## Na2LiN3C3O3 (No. 8)
r2SCAN results
remark: doubtful: it includes the strain energy of another functional's geometry
energy of formation: -1.08 eV/atom

## Ti4NbN5 (No. 87), (100) slab, 10.2 Å slab
r2SCAN results
remark: doubtful: it includes the strain energy of another functional's geometry
surface energy: 1.93 J/m2

## GaAl2P3 (No. 119), (100) slab, 3.9 Å slab
PBE results
surface energy: 0.66 J/m2

## Ti3CN2 (No. 164), neutral C antisite on the N site, 24-atom simulation cell
PBE results
density of states within about 0.4 eV of the Fermi level: 0.345 states/eV per atom

## Cd2SSe (No. 31), (100) slab, 6.2 Å slab
LDA results
surface energy: 0.46 J/m2

## corundum-type Ga2O3, Y replacing Ga, substituted fraction x = 1/16
PET-OMAD-S (machine-learned potential) results
substitution energy: -3.28 eV

## SnPtS3Se (Pm), sheet, 1 layer
PBE+D3(BJ) results
remark: doubtful
ionization energy: 6.14 eV

## BiSb3Se2Te4 (No. 8), neutral Bi antisite on the Sb site (site 2 of 3), 30-atom cell, μ_i = μ_i(pure element)
r2SCAN+rVV10 results
remark: doubtful: it includes the strain energy of another functional's geometry
defect formation energy: -0.32 eV

## MgSnN2 (No. 156)
PBE results
calculated gap between filled and empty levels: 0.000 eV

## ZrMoN2 (No. 187), C replacing N, substituted fraction x = 1/18
PBEsol results
substitution energy: 0.91 eV

## Li3As (No. 221), (111) slab, 6.8 Å slab
PBE results
density of states within about 0.2 eV of the Fermi level: 0.392 states/eV per atom

## Ga2Al2AsSb3 (No. 8)
HSE06 results
calculated band gap: 1.17 eV

## orthorhombic CaCl2 (No. 58)
PBEsol results
volume: 27.2 Å³/atom
expt.: volume 28.09 Å³/atom (diffraction)

## Ga4TeSe3 (No. 156), neutral Ga antisite on the Te site, 32-atom simulation cell
PBE+D3(BJ) results
mean outward shift of the defect site's first shell of neighbours: -0.166 Å
largest shift of a host atom: 0.207 Å

## AlInGa4As6 (No. 21)
rSCAN results
mean electron mass: 0.04 m_e

## Al2PAs (No. 156), (11-20) slab, 5.9 Å slab
PBEsol results
electron affinity: 4.55 eV

## NbWS4, neutral vacancy on the S sublattice (next to 1 Nb and 2 W) in a sheet, 36-atom simulation cell
PBEsol results
work function: 5.70 eV

## MgTiN2 (No. 62)
LDA results
calculated widest gap near the Fermi level: 0.614 eV
calculated gap between filled and empty levels: 0.614 eV

## zinc blende SiGe (No. 216)
PBE results
highest zone-centre vibration of the computed cell: 400.4 cm⁻¹

## Sr2MgH6, (10-10) slab, slab thickness of about 9 Å, surface indexed in the ordered cell
PBE results
calculated band gap: 1.57 eV

## CuTe, neutral Cu vacancy in a sheet, 32-atom cell
PBEsol results
height between the outermost atoms: 3.844 Å
mean outward shift of the defect site's first shell of neighbours: -0.082 Å
largest shift of a host atom: 0.137 Å

## TiPt2TeSSe4, 2D slab
rSCAN results
electron affinity: 4.83 eV

## ullmannite-type PdSbS (No. 198), (001) slab, 6.3 Å slab
PET-OMat-S (machine-learned potential) results
surface energy: 0.41 J/m2

## β-Ge3N4 (No. 176), (0001) slab, 7.8 Å slab
PBE results
ionization energy: 5.93 eV

## InGaPSb (R3m), (11-20) surface, 6.4 Å film
HSE06+D3(BJ) results
calculated smallest direct gap: 1.121 eV

## SnGe2SeTe2 (No. 8)
MACE-MPA-0 (machine-learned potential) results
energy of formation: -0.20 eV/atom

## CsO (No. 71), Cl replacing O, substituted fraction x = 1/16
RPBE+D3 results
remark: doubtful: it includes the strain energy of another functional's geometry
substitution energy: -0.99 eV

## MgS, (001) slab, around 10 angstroms thick, outermost magnesium swapped out for strontium
PBEsol results
remark: doubtful
height between the outermost atoms: 8.717 Å

## Ag2CuSn (Pmn21), (100) surface, 9.2 Å film
PBEsol results
surface energy: 0.81 J/m2

## cubic BaMoO3, N replacing O, doped with 4.17% nitrogen
PBEsol results
density of states within about 0.4 eV of the Fermi level: 0.346 states/eV per atom

## Cd2SeTe (No. 156), (11-20) slab, 8.9 Å slab
PBE results
ionization energy: 5.56 eV

## CoRu (No. 123)
PBE results
density of states within about 0.2 eV of the Fermi level: 1.388 states/eV per atom
mean Fermi velocity: 4.042 10⁵ m/s
spin polarisation near the Fermi level: 13.33 %